Computed values

formula; symmetry; case; method; remark; result; measured
L12 Al3Ti; Pm-3m, no. 221; uniaxial ε_[110] = -3%, ε⊥ = 0; hybrid DFT (HSE06); -; calculated energy gap 0.00 eV; unstrained Al3Ti (phase not stated): band gap = 0 eV (metallic, no gap)
Be3ZnTe3S; Imm2; Cm order with 42% unlike pairs; PET-OMAD-S+D3(BJ) (machine-learned potential); -; incompressibility 67 GPa; -
orthorhombic Al3CoNi2; Cmmm, no. 65; -; DFT (PBEsol); -; volume per atom 11.6 Å³/atom; -
orthorhombic Ag3Ni2; Immm, no. 71; in the unit cell of Ni2Cu3; DFT (r2SCAN); -; "mean nearest-neighbour distance 2.358 Å; average of the 12 shortest interatomic distances from the Ag site 2.526 Å"; -
IrAg7; Fm-3m; -; DFT (PBEsol); -; volume per atom 16.2 Å³/atom; -
monoclinic Cr2MoWC2; Pm, no. 6; -; DFT (PBEsol); -; "density of states N(E) averaged over approximately EF ± 0.2 eV 0.716 states/eV per atom; arithmetic mean of the Voigt and Reuss shear moduli 163.1 GPa; aggregate Young's modulus Y (VRH) 417.2 GPa; ν_VRH 0.279; isotropic aggregate VP 7.184 km/s; transverse elastic wave velocity in the polycrystal 3.979 km/s"; -
hexagonal AlZn2Ni; P63/mmc, no. 194; -; optB86b-vdW; -; formation energy from the elements -0.26 eV atom⁻¹; -
orthorhombic PtCo5MoTi; Pmm2, no. 25; -; DFT (PBEsol); -; formation energy from the elements -0.28 eV atom⁻¹; -
tetragonal WPbO4; I41/amd, no. 141; -; WC; -; volume per atom 17.1 Å³/atom; WPbO4 (I41/a): volume = 14.91 Å³/atom (diffraction)
monoclinic VMo3Se4Te4; Pm, no. 6; -; DFT (LDA); doubtful: it includes the strain energy of another functional's geometry; formation energy from the elements -0.47 eV atom⁻¹; -
trigonal ZrSn2SSe5; P3m1, no. 156; -; r2SCAN+rVV10; -; formation energy from the elements -0.87 eV atom⁻¹; -
orthorhombic ScOCl; Pmmn, no. 59; -; GLLB-SC; -; hole eff. mass (directional harmonic avg.) 1.068 m_e; -
orthorhombic HNiO2; Pmn21, no. 31; -; r2SCAN+rVV10; -; "R at 589 nm 17.47 %; refractive index at 589 nm 2.334; 589 nm extinction coefficient 0.442; refractive index at 193 nm 1.165; 193 nm extinction coefficient 1.033"; -
Au3Bi; I4/mmm; -; WC; -; "density of states N(E) averaged over approximately EF ± 0.2 eV 0.429 states/eV per atom; mean carrier speed at the Fermi energy 6.632 10⁵ m/s"; -
CuZnScSe3; Cm; -; MACE-MPA-0 (machine-learned potential); -; wavenumber of the lowest-lying optical phonon at the Brillouin zone centre (negative if imaginary) 31.48 1/cm; -
rhombohedral NbSeSH; R3m, no. 160; uniaxial ε_[11-20] = -4.5%, ε⊥ = 0; HSE06+D3; -; "mean nearest-neighbour distance 2.184 Å; distance from sulfur to the closest atom in its first coordination shell 2.464 Å; longest S bond length in the first coordination shell 2.581 Å"; -
orthorhombic TaSn2MnO8; Immm, no. 71; -; hybrid DFT (HSE06); -; formation energy from the elements -2.05 eV atom⁻¹; -
orthorhombic InCa2; Cmc21, no. 36; -; DFT (r2SCAN); -; "crystal density 3.259 g/cm3; mean nearest-neighbour distance 3.275 Å; lattice parameter a 3.973 Å; unit-cell parameter b 11.14 Å; unit-cell parameter c 8.976 Å; d_min(In–any atom) 3.268 Å"; -
rhombohedral MnPbIn2Cl6; R-3, no. 148; -; DFT (PBEsol); -; calculated energy gap 1.52 eV; -
monoclinic ZrHf2GeO8; C2/m, no. 12; -; CAM-B3LYP; -; calculated lowest direct bandgap 7.226 eV; -
monoclinic ZrPdCoSi2; C2, no. 5; -; DFT (r2SCAN); -; "crystal density 7.155 g/cm3; mean nearest-neighbour distance 2.394 Å; lattice parameter a 5.398 Å; unit-cell parameter b 16.18 Å; unit-cell parameter c 5.667 Å; interaxial angle β in the conventional cell 118.4 deg"; -
tetragonal Ni2CaAs2; P4/nmm, no. 129; -; hybrid DFT (HSE06); -; calculated energy gap 0.00 eV; Ni2CaAs2 (I4/mmm): band gap = 0 eV (a metal, no gap)
Co2Ni2GeSi; P4mm; -; DFT (PBEsol); without LO-TO splitting; highest optical phonon frequency at Γ 442 1/cm; -
CoAg; P4/nmm; on the lattice of CoPt; DFT (r2SCAN); -; "density of states N(E) averaged over approximately EF ± 0.2 eV 0.592 states/eV per atom; mean carrier speed at the Fermi energy 4.490 10⁵ m/s; DOS spin polarization near EF -59.04 %; largest single-site spin moment (m_max) 1.927 μ_B; orbital moment m_orb of the most strongly magnetic element 0.080 μ_B"; -